First-principles data

| Formula | Space group | System | Method | Volume [Å³ per atom] | expt. |
|---|---|---|---|---|---|
| L21 AlPd2Sc | - | - | GGA-PBEsol | 15.7 | - |
| cubic diamond (C) | - | (001) in-plane biaxial strain of +2% | Tersoff (force field) | 5.9 | unstrained C (Fd-3m): volume = 5.67 Å³/atom (323 K, diffraction) |
| cubic FeSbV | - | - | GGA-PBEsol | 15.6 | - |
| tetragonal SSeZn2 | P-4m2, #115 | - | DFT-LDA | 20.2 | - |
| 3C-CSi | F-43m, #216 | - | PET-OMAD-S (machine-learned potential) | 10.3 | volume = 10.35 Å³/atom (diffraction) |
| orthorhombic Ta3Ti | Cmmm, #65 | - | GGA-PBEsol | 17.4 | - |
| rock-salt ClNa | - | - | GGA-PBE | 23.1 | volume = 21.99 Å³/atom (293 K, diffraction) |
| hexagonal B2Ti | - | at p = 5 GPa | DFT-LDA | 8.0 | B2Ti (P6/mmm) at ambient pressure: volume = 8.55 Å³/atom (diffraction) |
| rhombohedral MgSe2Zn | R-3m, #166 | (0001) in-plane biaxial strain of +2% | SevenNet-l3i5 (machine-learned potential) | 20.7 | - |
| trigonal Ag2AuSn | P3m1, #156 | - | RPBE | 20.9 | - |
| GaInAs2 | I-42d | - | SevenNet-0 (machine-learned potential) | 26.6 | - |
| Heusler Ni2SnTi | - | at p = 6 GPa | PET-OMAD-S (machine-learned potential) | 13.3 | Ni2SnTi (Fm-3m) at ambient pressure: volume = 14.11 Å³/atom (diffraction) |
| wurtzite SZn | - | (11-20) in-plane biaxial strain of -2% | Stillinger-Weber (force field) | 19.4 | unstrained SZn (P63mc): volume = 19.81 Å³/atom (diffraction) |
| fluorite CeO2 | - | - | LAK | 13.8 | volume = 13.18 Å³/atom (298 K, diffraction) |
| zinc-blende GaSb | F-43m | - | GGA-PBEsol | 28.6 | - |
| NaInSe2 | R-3m | at 1 GPa | PBE+D3 | 23.4 | NaInSe2 (R-3m) at ambient pressure: volume = 23.79 Å³/atom (diffraction) |